Simulation summary

According to r²SCAN+rVV10, Cs₂SiTe₃ (space group #12) has a mean atomic volume of 43.6 Å³ per atom. At the DFT (PBE) level, Cs₄Pd₂Sn₉ (space group #107) shows a mean atomic volume of 42.2 Å³ per atom. At the DFT (PBE) level, elpasolite K₂NaCuF₆ shows a mean atomic volume of 14.8 Å³ per atom. At the r2SCAN meta-GGA level, Ruddlesden–Popper KLaTiO₄ shows a mean atomic volume of 14.2 Å³ per atom. In the lab, it shows a volume of 14.20 Å³/atom (298 K, diffraction). At the r2SCAN meta-GGA level, TaGa₄ (space group #216) shows a mean atomic volume of 17.6 Å³ per atom. According to DFT (PBE), TmPt₂Al (space group #166) has a mean atomic volume of 17.8 Å³ per atom. According to DFT (PBE), IrSn₄ (space group #152) has a mean atomic volume of 23.9 Å³ per atom. In experiments on IrSn4 (I41/acd), the volume is 22.66 Å³/atom (diffraction). At the DFT (PBE) level, NaGd2CuS4 (space group Cmcm) shows a mean atomic volume of 22.5 Å³ per atom.